* B-Ta2O5 [C2/c]: HSE06 calculated direct band gap 4.94 eV, calculated band gap with SOC 4.70 eV; vs measured: Ta2O5 (Amm2): band gap = 4.0 eV (powder, diffuse reflectance); Ta2O5 (phase not stated): band gap = 4.0 eV
* perovskite O3ScY: HSE06 calculated direct band gap 6.33 eV, calculated band gap with SOC 6.32 eV; vs measured: O3ScY (phase not stated): band gap = 5.8 eV (film, co-sputtered on Ge)
* KMgSbTe3 [P21/m]: HSE06 calculated direct band gap 1.78 eV
* CuIn3Sb2Te2 [P-4m2]: HSE06 calculated direct band gap 0.54 eV
* epsilon-In2S3: HSE06 calculated direct band gap 1.63 eV, calculated band gap with SOC 1.40 eV; vs measured: In2S3 (β, I41/amd): smallest direct gap = 2.03 eV (300 K, optical), band gap = 2.0 eV
* In3AlP4 [P-4m2]: HSE06 calculated direct band gap 1.89 eV, calculated band gap with SOC 1.85 eV; vs measured: In3AlP4 (alloy, P63mc): band gap = 2.05 eV (nanostructure, 300 K, cathodoluminescence)
* CuKTe [P6_3/mmc]: HSE06 calculated direct band gap 1.74 eV, calculated band gap with SOC 1.56 eV
* BaMn2O3 [Immm]: PBEsol calculated direct band gap 0.97 eV
* BiSbTe2S [R3m]: HSE06+D3 calculated direct band gap 0.38 eV, calculated band gap with SOC 0.36 eV, ρ 7.19 g/cm³, energy relative to competing phases 4 meV per atom
* Ag6SnO4(SO4) [I41/amd]: HSE06 calculated direct band gap 0.53 eV, calculated band gap with SOC 0.53 eV
* Cl2SiSr3 [Immm]: HSE06 calculated direct band gap 0.55 eV, calculated band gap with SOC 0.41 eV
* AlO3Pr [R-3c]: HSE06 (remark: 4f levels left out) calculated direct band gap 5.48 eV
* O6Pr3Tm [R-3]: HSE06 (remark: 4f levels left out) calculated direct band gap 5.54 eV, calculated band gap with SOC 5.46 eV
* O8SrTe3 [P4_2/m]: HSE06 calculated direct band gap 3.81 eV, calculated band gap with SOC 3.73 eV
* rock-salt CaO, spin-unpolarized: r2SCANh calculated direct band gap 5.48 eV, ρ 3.39 g/cm³; vs measured: CaO (Fm-3m): density = 3.25 g/cm³ (298 K); CaO (NaCl type, Fm-3m): smallest direct gap = 6.88 eV (single crystal, 2 K, direct gap at X point)
* N4SiSnZn2 [Pc]: HSE06 calculated direct band gap 3.00 eV, calculated band gap with SOC 2.92 eV
* K5BrCl4 [R-3m]: HSE06 calculated direct band gap 5.80 eV
* GaNOZn [Pmc2_1]: HSE06 calculated direct band gap 1.82 eV, calculated band gap with SOC 1.79 eV
* rhombohedral AlBiO3 [R3c]: HSE06 calculated direct band gap 4.09 eV
* Ba2Cu2S3 [C2/m]: HSE06 calculated direct band gap 1.99 eV
* Mg2MnNb2O8 [C2/c]: HSE06 calculated direct band gap 3.64 eV
* Ho2O2Te [I4/mmm]: HSE06+D3 (remark: 4f levels left out) calculated direct band gap 3.05 eV, calculated band gap with SOC 1.60 eV
* ordered Ge0.5Si0.5O2 [P3_121]: HSE06 calculated direct band gap 6.66 eV
* Rb2Cd2O3 [P21/c]: HSE06 calculated direct band gap 1.95 eV
* X2-O5Sc2Si: PBE0 calculated direct band gap 7.23 eV, ρ 3.50 g/cm³, energy relative to competing phases 15 meV per atom; vs measured: density = 3.52 g/cm³ (monoclinic C2/c, single crystal)
* BiCoS [P2_13]: HSE06 calculated direct band gap 1.09 eV, calculated band gap with SOC 0.75 eV
* GaO6ScZn3 [R3m]: HSE06 calculated direct band gap 3.39 eV, ρ 5.32 g/cm³, energy relative to competing phases 22 meV per atom
* Cu2Se2SnTe2Zn [C2]: r2SCANh calculated direct band gap 0.60 eV, ρ 5.85 g/cm³, energy relative to competing phases 26 meV per atom
* AlBBaF2O3 [P-62c]: HSE06 calculated direct band gap 8.40 eV, calculated band gap with SOC 8.29 eV; vs measured: optical gap = 7.52 eV (UV absorption edge)
* C3In2N6 [R-3c]: r²SCAN calculated direct band gap 2.63 eV
* PtSeSn [P2_13]: HSE06 calculated direct band gap 1.12 eV, calculated band gap with SOC 0.79 eV
* MgO7P2Sr [P2_1/c]: HSE06 calculated direct band gap 7.36 eV, ρ 3.35 g/cm³, energy relative to competing phases -5 meV per atom